Computed values

IrPdSi2(100) slab (space group Pmn21), 7.0 Å film
functional: DFT (PBEsol)
mean distance to the nearest neighbour: 2.346 Å
distance between the film's outermost nuclei: 5.092 Å
shortest distance between two atoms: 2.302 Å

Cs2TiBrI4Cl (space group Cm)
functional: optB88-vdW
remark: doubtful
mean electron effective mass: 1.65 m_e

BSi14Sn15 (space group Cm)
functional: r2SCAN meta-GGA
lattice constant a: 7.314 Å
lattice constant b: 12.68 Å
lattice constant c: 17.30 Å

Cu2AlGaO4(11-20) slab (space group P-3m1), 7.4 Å film
functional: PET-OMat-S+D3(BJ) (machine-learned potential)
surface energy: 1.49 J/m2

Au3Cd2(001) slab (space group C2/m), 9.5 Å film
functional: PW91
work function: 4.16 eV

Y4Ti3NiO12 (space group P-1)
functional: r2SCAN+rVV10
remark: not the ground state; doubtful
density of states within about 0.4 eV of the Fermi level: 0.265 states/eV per atom
spin polarisation near the Fermi level: 21.02 %

Sr2LaTaAs4(100) slab (space group C2/m), 14.3 Å film
functional: r2SCAN meta-GGA
work function: 1.61 eV

cubic zinc telluride
functional: HSE06 hybrid DFT
theoretical band gap: 2.00 eV
lab value: band gap 2.26 eV